{"compound": "ScPb2BiO6", "space_group": "P4/mmm", "method": "GGA-PBEsol", "heat of formation [eV per atom]": -1.57}
{"compound": "Ge3Si", "space_group": "C2/m", "system": "under uniaxial strain of +3% in the [001] direction, other dimensions fixed", "method": "DFT-LDA", "remark": "without LO-TO splitting", "highest phonon wavenumber at q = 0 (without LO–TO splitting) [cm^-1]": 450}
{"compound": "Sb2S3", "system": "two-dimensional (2D) nanosheet, uniaxially strained in-plane by +2%, normal to a shortest lattice vector", "method": "DFT-LDA", "E_vac − E_VBM [eV]": 5.56}
{"compound": "Ta3VO10", "space_group": "Amm2", "system": "applied [001]–[100] shear of +3%", "method": "GGA-PBE", "strain energy [meV/atom]": -1.156, "tangential stress [GPa]": -0.232}
{"compound": "chalcopyrite CuBS2", "system": "+2.4% biaxial strain parallel to (001)", "method": "GGA-PBEsol", "ε_zz (z normal to the (001) plane) [%]": -2.657}
{"compound": "Ga3P2Sb", "space_group": "I-4m2", "system": "at the lattice parameters of Ga3As2Sb", "method": "GGA-PBEsol", "mean distance to the closest neighbouring atom [Å]": 2.491, "average P-site bond length (4 nearest neighbors) [Å]": 2.461}
{"compound": "Sn6S3SeTe2", "space_group": "C2/m", "method": "DFT-LDA", "heat of formation [eV per atom]": -0.41}
{"compound": "CoPt3Ni2Cu6", "space_group": "Pmm2", "system": "+2.4% biaxial strain parallel to (100)", "method": "GGA-PBEsol", "magnetic moment [Bohr magnetons per atom]": 0.15}
{"compound": "CoFe", "space_group": "P-6m2", "method": "GGA-PBEsol", "remark": "doubtful: a missing or small moment may come from starting with too little spin, or none", "density of electronic states g(E) within roughly 0.2 eV on either side of the Fermi level [states/eV per atom]": 1.737, "average band velocity magnitude at E_F [10⁵ m/s]": 2.552}
{"compound": "rhombohedral BiFeO3", "system": "+1.5% biaxial strain parallel to (0001)", "method": "GGA-PBE", "magnetic moment [Bohr magnetons per atom]": 0.00, "observed": "BiFeO3 (perovskite): saturation moment per atom = 0.01 μB (in a saturating field, 5 K, weak ferromagnetism of canted antiferromagnet, epitaxial film, SQUID magnetometry)"}
{"compound": "ZnSiN2", "space_group": "R3m", "system": "at the lattice parameters of ZnGeN2", "method": "GGA-PBEsol", "mean distance to the closest neighbouring atom [Å]": 1.821, "average Si-site bond length (4 nearest neighbors) [Å]": 1.878}
{"compound": "MgZnO2", "space_group": "P3m1", "system": "-3% biaxial strain parallel to (0001)", "method": "GGA-PBEsol", "cell length a [Å]": 3.169, "lattice parameter c [Å]": 5.290, "crystal density [g/cm^3]": 4.391, "mean distance to the closest neighbouring atom [Å]": 1.951, "shortest O–neighbor distance in the first coordination shell [Å]": 1.939, "first-shell O bond distance (max.) [Å]": 1.970}
{"compound": "cubic ZrN", "method": "MACE-MPA-0 (machine-learned potential)", "v_L (polycrystal) [km/s]": 7.667, "aggregate shear-wave velocity V_S [km/s]": 4.220, "Debye temperature Θ_D from the average sound velocity [K]": 607.6, "observed": "Debye temperature = 515 K (B1, calorimetric, computed per mole of metal atoms, not per mole of all atoms, low-temperature specific heat)"}
{"compound": "Pd4Bi3Sb", "space_group": "P-6m2", "method": "GGA-PBE", "average volume per atom [Å³/atom]": 23.1}
{"compound": "InN", "system": "+0.75% biaxial strain parallel to (0001)", "method": "PET-OMAD-S (machine-learned potential)", "average volume per atom [Å³/atom]": 15.7, "observed": "unstrained InN (P63mc): volume = 15.39 Å³/atom (diffraction)"}
{"compound": "AuAgHg2", "space_group": "Pmm2", "system": "-2.25% biaxial strain in (001), no Poisson relaxation", "method": "GGA-PBE", "density of states at the Fermi level [states/eV per atom]": 0.315}
{"compound": "Rh3Si2", "space_group": "P-3m1", "system": "-2% biaxial strain parallel to (0001)", "method": "GGA-PBEsol", "density of electronic states g(E) within roughly 0.2 eV on either side of the Fermi level [states/eV per atom]": 0.242, "strain energy [meV/atom]": 11.18, "mean in-plane stress σ_∥ (positive = tensile) [GPa]": -6.231}
{"compound": "AuCuIn2Sn4", "space_group": "P-3m1", "system": "-0.8% biaxial strain parallel to (10-10)", "method": "r2SCAN meta-GGA", "average volume per atom [Å³/atom]": 24.8}
{"compound": "InGa2AsSb2", "space_group": "Cm", "system": "[100] axis strained uniaxially by +0.8%", "method": "MACE-MPA-0+D3(BJ) (machine-learned potential)", "average volume per atom [Å³/atom]": 28.7}
{"compound": "Sn2ZrTe3S2Se", "space_group": "P3m1", "method": "DFT-LDA", "remark": "doubtful: it includes the strain energy of another functional's geometry", "heat of formation [eV per atom]": -0.55}
{"compound": "CoNiCu", "space_group": "I4mm", "system": "+2% biaxial strain in (100), no Poisson relaxation", "method": "GGA-PBEsol", "density of electronic states g(E) within roughly 0.2 eV on either side of the Fermi level [states/eV per atom]": 0.913, "average band velocity magnitude at E_F [10⁵ m/s]": 3.104, "spin polarisation in the vicinity of the Fermi level [%]": -65.49, "largest on-site spin moment [μ_B]": 1.672, "mean in-plane stress σ_∥ (positive = tensile) [GPa]": 8.658}
{"compound": "PbGeS2", "space_group": "Pmc21", "system": "[100] axis strained uniaxially by -1.5%", "method": "HSE06@PBE", "calculated min. direct gap [eV]": 1.813}
{"compound": "In2AlGaO6", "space_group": "Cm", "system": "-1.5% biaxial strain parallel to (100)", "method": "HSE06@PBE", "calculated min. direct gap [eV]": 3.961}
{"compound": "D023 ZrAl3", "method": "r2SCAN meta-GGA", "average volume per atom [Å³/atom]": 17.2, "observed": "volume = 17.28 Å³/atom (diffraction)"}
{"compound": "Hf2NbCN2", "space_group": "Imm2", "method": "optB88-vdW", "density of electronic states g(E) within roughly 0.2 eV on either side of the Fermi level [states/eV per atom]": 0.314}
{"compound": "MoWS4", "space_group": "P-6m2", "system": "+0.8% biaxial strain parallel to (0001)", "method": "GFN1-xTB (tight binding)", "remark": "doubtful: it relaxed to a cell whose proportions differ from the given one's by over 8%", "calculated E_g [eV]": 0.77, "observed": "unstrained MoWS4 (alloy, P63/mmc): band gap = 1.4 eV (photoluminescence at ambient conditions)"}
{"compound": "InGaP2", "space_group": "Cm", "system": "+1% biaxial strain in (001), no Poisson relaxation", "method": "GGA-PBEsol", "mean distance to the closest neighbouring atom [Å]": 2.414, "shortest In–neighbor distance in the first coordination shell [Å]": 2.522, "first-shell In bond distance (max.) [Å]": 2.579}
{"compound": "Cd2PI", "space_group": "R3m", "system": "-0.5% biaxial strain parallel to (0001)", "method": "DFT-LDA", "strain energy [meV/atom]": 0.497, "mean in-plane stress σ_∥ (positive = tensile) [GPa]": -0.541}
{"compound": "CaMgF4", "space_group": "Cmc21", "system": "at 8 GPa", "method": "GGA-PBE", "first-shell Mg bond distance (max.) [Å]": 2.015, "volumetric strain [%]": -9.422}
{"compound": "PtNi2Al3", "space_group": "Fmm2", "system": "[100] axis strained uniaxially by -2.4%", "method": "r2SCAN meta-GGA", "cell length a [Å]": 4.625, "unit cell dimension b [Å]": 8.339, "lattice parameter c [Å]": 8.211, "crystal density [g/cm^3]": 8.252, "mean distance to the closest neighbouring atom [Å]": 2.399, "shortest Al–neighbor distance in the first coordination shell [Å]": 2.418}
{"compound": "MnFe2Pt2Co7", "space_group": "Pmm2", "system": "applied [100]–[010] shear of +1.5%", "method": "GGA-PBE", "density of electronic states g(E) within roughly 0.4 eV on either side of the Fermi level [states/eV per atom]": 1.113, "spin polarisation in the vicinity of the Fermi level [%]": -47.30, "largest on-site spin moment [μ_B]": 3.300, "strain energy [meV/atom]": 1.029, "tangential stress [GPa]": 1.760}
{"compound": "TiGeSi2O8", "space_group": "Imm2", "method": "r2SCAN meta-GGA", "crystal density [g/cm^3]": 4.762, "mean distance to the closest neighbouring atom [Å]": 1.790, "cell length a [Å]": 6.109, "unit cell dimension b [Å]": 6.184, "lattice parameter c [Å]": 5.624, "average Ti-site bond length (6 nearest neighbors) [Å]": 1.928}